Calculated properties

Crystal & Symmetry & Case & Method & Remark & Volume [Å³/atom] & experiment \\
\hline
ordered BeHg$_{3}$S$_{2.5}$Se$_{1.5}$ & P3m1, no. 156 & - & PET-OMat-S+D3(BJ) (machine-learned potential) & - & 23.9 & - \\
Ir$_{3}$Si$_{2}$ & P-3m1, no. 164 & ε$_{biax}$ = -2% in the (0001) plane & MACE-MPA-0 (machine-learned potential) & - & 14.2 & - \\
Rb2Ag2SnSe4 & C222 & - & PET-MAD-S 1.6 (machine-learned potential) & - & 31.4 & - \\
LaLuGeN2O2 & P3m1, No. 156 & - & MS-PBEl & - & 16.7 & - \\
NbO$_{2}$ & I4$_{1}$/a, no. 88 & - & PBEsol & - & 11.5 & - \\
AlIn$_{6}$Sb$_{7}$ & R3m, no. 160 & +0.75% [1-100] uniaxial strain & BEEF-vdW & - & 36.5 & - \\
Ti2GaN & P63/mmc & - & r²SCAN+D3(BJ) & - & 12.7 & - \\
Fe$_{2}$La$_{2}$O$_{3}$S$_{2}$ & I4/mmm, no. 139 & +2.4% [110] uniaxial strain & PBEsol & - & 15.6 & - \\
SnZrSSe$_{3}$ & Cm, no. 8 & ε$_{biax}$ = +1.6% in the (100) plane & rVV10 & - & 26.5 & - \\
ZnBi2Se4 & R3m & - & r²SCAN+D3(BJ) & - & 29.0 & - \\
Sn$_{2}$WS$_{6}$ & C2/m, no. 12 & -1% [010] uniaxial strain & rev-vdW-DF2 & - & 22.2 & - \\
LuCo2As2 & I4/mmm & - & PBEsol & - & 14.9 & - \\
antiperovskite SnCa$_{3}$O & Pm-3m, no. 221 & at 0.5 GPa & r²SCAN+D3(BJ) & - & 21.9 & SnCa3O (Pm-3m) at ambient pressure: volume = 22.59 Å³/atom (diffraction) \\
ordered In$_{0.625}$Ga$_{0.375}$P & C2/m, no. 12 & - & MACE-MPA-0 (machine-learned potential) & - & 19.4 & - \\
Al$_{5}$Co & P-3m1, no. 164 & - & PBEsol & - & 14.7 & - \\
hcp Ar & P63/mmc & - & r²SCAN+D3(BJ) & doubtful: two programs disagree under rVV10 & 37.1 & - \\
Y3MnAl3SiGe & P-6 & ferromagnetic (10-10) planes stacked antiferromagnetically & PBEsol & - & 18.9 & - \\
Ga$_{2}$Al$_{2}$BaO$_{7}$ & P6$_{3}$/m, no. 176 & at 1.5 GPa & r²SCAN & - & 12.1 & - \\
Pb$_{2}$SiS$_{4}$ & P2$_{1}$/m, no. 11 & - & PET-OMat-S (machine-learned potential) & - & 25.8 & Pb2SiS4 (P21/c): volume = 24.43 Å³/atom (diffraction) \\
AlCo$_{4}$Fe$_{2}$Si & P4/nmm, no. 129 & - & SevenNet-l3i5 (machine-learned potential) & - & 11.4 & - \\
Cd$_{12}$RbCs$_{2}$As$_{9}$ & Cmmm, no. 65 & - & PET-MAD-S 1.6 (machine-learned potential) & - & 27.7 & - \\
BaCa2Cu2Al2 & R-3m & - & MACE-MPA-0 (machine-learned potential) & doubtful: it relaxed to a cell whose proportions differ from the given one's by over 8% & 26.8 & - \\
AlTeF & P-1, no. 2 & - & optPBE-vdW & - & 23.8 & - \\
rock-salt PbSe & Fm-3m & at 2 GPa & TPSS & - & 28.4 & PbSe (Fm-3m) at ambient pressure: volume = 28.45 Å³/atom (120 K, diffraction) \\
Cu$_{2}$Au$_{9}$Mn & P4/mmm, no. 123 & at 15 GPa & PBEsol & - & 15.0 & - \\
ordered Sn$_{0.25}$Ge$_{0.75}$Se & Pmmm, no. 47 & - & PET-MAD-S 1.6 (machine-learned potential) & - & 23.7 & - \\
Sn$_{2}$BaTe$_{3}$ & P-3m1, no. 164 & ordered P3m1 structure with 33% unlike-atom pairs & r²SCAN & - & 36.3 & - \\
Ge & P6$_{3}$/mmc, no. 194 & - & PET-OMAD-S (machine-learned potential) & - & 18.4 & Ge (Fd-3m): volume = 22.64 Å³/atom (298 K, diffraction) \\
HfTi4W5 & P4/mmm & - & SevenNet-0 (machine-learned potential) & - & 16.4 & - \\
ordered Hf$_{0.75}$Ti$_{0.25}$O$_{2}$ & R-3m, no. 166 & - & r²SCAN & - & 10.3 & - \\
SnAl2GeP4 & Fmm2 & - & PBEsol & - & 20.7 & - \\
Ag$_{2}$MgGeTe$_{4}$ & C2, no. 5 & - & r²SCAN & - & 31.9 & - \\